Calculated properties

According to DD-r2SCANH with spin-orbit coupling, Cs2Pt3Se4 (R-3m) has a theoretical band-gap energy of 2.7 eV. At the DFT (r2SCAN) level, CaLa2Se4 (I-42d) (no spin) shows a theoretical band-gap energy of 2.2 eV. At the r2SCANh level, RbSb(AsO4)2 (P-3) shows a formation energy from the elements of -1.5 eV per atom. According to DFT (r2SCAN), the iron tungsten oxide Fe2WO6 (P4_2/mnm) has a formation energy from the elements of -1.9 eV per atom. According to hybrid DFT (HSE06), the thallium tin iridium sulfide TlSn2IrS6 (C2/m) has a theoretical minimum direct energy gap of 2.14 eV. At the r2SCAN+rVV10 level, the barium strontium gold nitride BaSrAuN (Cmcm) shows a cell volume per atom of 25 Å³ per atom. According to DFT (PBE), pseudobrookite ferric titanate has a cell volume per atom of 12 Å³ per atom. Experimentally, Fe2TiO5 (Cmcm) has a volume of 11.32 Å³/atom (diffraction). At the DFT (r2SCAN) level, the zinc gallium zirconium nitride ZnGaZrN3 (R3m) shows a magnetic moment of 0.0 Bohr magnetons per atom. At the DFT (r2SCAN) level, the Gd-Pd-Sn compound Gd2Pd2Sn (P4/mbm) shows a cell volume per atom of 22 Å³ per atom. At the DFT (r2SCAN) level, the cesium silver fluoride Cs4Ag2F13 (Cmmm) shows a formation energy from the elements of -1.9 eV per atom. At the a test of r2SCAN+U's magnetic order (no splitting calculated) level, the neodymium nickel platinum oxide Nd2NiPtO6 (P2_1/c) shows a HSE06 mean altermagnetic band splitting of 0.000 eV. According to hybrid DFT (HSE06), the cesium mercury gold iodide CsHg2AuI6 (P1) has a theoretical minimum direct energy gap of 2.82 eV. At the r2SCAN+rVV10 level, Pd2I5Br (Cc) shows a formation energy from the elements of -0.2 eV per atom. At the r2SCANh level, the lithium lutetium sulfide LiLuS2 (I4_1/amd) shows a cell volume per atom of 19 Å³ per atom. According to DFT (PBE), the cesium europium telluride Cs6EuTe4 (P-43m) has a formation energy from the elements of -1.1 eV per atom. According to DFT (r2SCAN), CrAl8 (P-31m) has a cell volume per atom of 15 Å³ per atom.